DFT results

- monoclinic ScNb2O6 (P21/c), (001)-oriented surface, 8.5 Å thick: r2SCAN vacuum work function 4.28 eV
- rhombohedral Ag4In (R-3m), (10-11)-oriented surface, 5.1 Å thick: PBEsol vacuum work function 4.28 eV
- CoSn4 (P4/nbm), (100) surface, 12.4 Å film: r2SCAN vacuum work function 4.21 eV
- tetragonal SrPdMnGe2 (I-4m2), (100)-oriented surface, 4.3 Å thick: r2SCAN vacuum work function 3.38 eV
- Nb2TiMoC4 (I-4m2), (100) surface, 4.4 Å film: PBEsol (remark: doubtful) vacuum work function 3.58 eV
- orthorhombic Rh2Si (Pnma), (100)-oriented surface, 10.7 Å thick: mTASK vacuum work function 3.70 eV
- tetragonal LaCu2InGe (P4/nmm), (100)-oriented surface, 6.4 Å thick: PBEsol vacuum work function 3.83 eV
- La6RhCo2 (P-31m), (11-20) surface, 3.5 Å film: AM05 vacuum work function 1.88 eV
- trigonal LaScNi2Si2 (P-3m1), (11-20)-oriented surface, 8.2 Å thick: r2SCAN vacuum work function 3.79 eV
- B2 ScIr (Pm-3m), (110) surface, 13.5 Å film: rVV10 vacuum work function 4.44 eV
- rhombohedral BaRh2Zn (R-3m), (11-20)-oriented surface, 11.1 Å thick: r2SCAN+SOC vacuum work function 3.25 eV
- hexagonal Ti4InGeC2 (P-6m2), (11-20)-oriented surface, 6.2 Å thick: HISS vacuum work function 3.33 eV
- orthorhombic Pb2SnS3 (Immm), (001)-oriented surface, 18.6 Å thick: TPSS vacuum work function 3.78 eV
- cubic MgRhCuSn (F-43m), (110)-oriented surface, 11.1 Å thick: LDA vacuum work function 4.43 eV
- orthorhombic Au2AgIn2 (Pmmn), (010)-oriented surface, 9.3 Å thick: r2SCAN (remark: doubtful) vacuum work function 4.32 eV
- PtPd2Ag6 (C2/m), (100) surface, 4.2 Å film: r2SCAN vacuum work function 4.34 eV
- trigonal Ti2N (dititanium nitride) (P-31m), (10-11)-oriented surface, 12.9 Å thick: vdW-DF2 vacuum work function 3.48 eV
- bct Sn (I4/mmm), (101) surface, 10.3 Å film: r2SCAN+SOC vacuum work function 4.25 eV; vs experimental value: Sn (I41/amd): work function = 4.42 eV
- trigonal Pd2Te2SeS (P3m1), free-standing 2D crystal, 3L: rev-vdW-DF2 (remark: doubtful) vacuum work function 6.11 eV
- MgAu2Sn (Fm-3m), (110) surface, 9.5 Å film: PBEsol vacuum work function 4.32 eV
- Ag5Al, (11-20) film, about 9 Å thick ({110} on the underlying cubic axes), with Au for the outermost Ag: HSE06 vacuum work function 4.69 eV
- Ti4Nb3 (I4/mmm), (101) surface, 9.7 Å film: OFR2 vacuum work function 3.58 eV
- ScCr2Te4 (C2/m), (001) surface, 12.2 Å film: PBEsol vacuum work function 4.96 eV
- WMoAl2 (P4mm), (110) surface, 9.1 Å film: HSE06 vacuum work function 4.49 eV
- tetragonal Sc3Rh2Al (P4/mmm), (110)-oriented surface, 9.1 Å thick: HISS+SOC vacuum work function 3.99 eV
- rhombohedral Au2SnSb (R3m), (11-20)-oriented surface, 10.3 Å thick: PBEsol vacuum work function 4.41 eV
- tetragonal Sc4RuPd3 (P4/mmm), (110)-oriented surface, 4.5 Å thick: HISS vacuum work function 3.55 eV
- Zr3Ta2C5, slab model of the (100) surface, ~14 Å thick ({211} of the parent cubic lattice), outermost Ta replaced by Al: HSE06 vacuum work function 5.16 eV
- CaScAu4, slab model of the (110) surface, thickness of about 10 Å, with substitution of the outermost Au by Ag: TM vacuum work function 3.59 eV
- orthorhombic Ba2IrO3 (Immm), (010)-oriented surface, 6.0 Å thick: SG4 vacuum work function 2.99 eV
- rhombohedral WCo (R-3m), (11-20)-oriented surface, 5.4 Å thick: optB88-vdW vacuum work function 3.98 eV
- tetragonal Cu2PSe4 (I-42m), (101)-oriented surface, 4.8 Å thick: r2SCAN+SOC vacuum work function 5.57 eV